DFT results

| compound | symmetry | functional | result | expt. |
|---|---|---|---|---|
| MgWO4 | C2/c | r2SCAN+rVV10 | bulk modulus 66 GPa | MgWO4 (wolframite, P2/c): bulk modulus = 160 GPa (powder, high-pressure x-ray diffraction) |
| CaLa3P4 | Pm-3m | r2SCAN+rVV10 | colour CIELAB (L*) 57; colour CIELAB (a*) 0.00; colour CIELAB (b*) -2; colour CIELAB (C*) 2 | - |
| ScInSeS | R3m | HSE06 hybrid DFT | calculated band gap 0.91 eV | - |
| RbKSnSe3 | P-1 | r2SCAN+rVV10 | hole mass (at 11° from a) 0.65 m_e; hole mass (at 8° from c) 6.1 m_e; hole mass (at 6° from the normal to the ac plane) 16 m_e | - |
| La3IrSn2 | Pnma | r2SCAN meta-GGA | volume 30.1 Å³/atom | - |
| Ba2PdAu4Ge3 | P-4m2 | r2SCAN meta-GGA | electrons per atom (filled shells, Ge 4s) 1.7; band centre from the Fermi level (filled shells, Ge 4s) -8.37 eV; electrons per atom (filled shells, Ge 4p) 3.2; band centre from the Fermi level (filled shells, Ge 4p) -2.95 eV | - |
| CuZn(SeO3)2 | P21/c | r2SCAN + SOC | orbital moments (spins along [0.38 0 1], Cu) 0.035 μB; orbital moments (spins along b, Cu) 0.035 μB | - |
| La3RhAg | P-1 | r2SCAN meta-GGA | field gradient Vzz (Rh) 12.2 ×10²¹ V/m²; field gradient's asymmetry (Rh) 0.93; field gradient Vzz (Ag) 3.84 ×10²¹ V/m²; field gradient's asymmetry (Ag) 0.67 | - |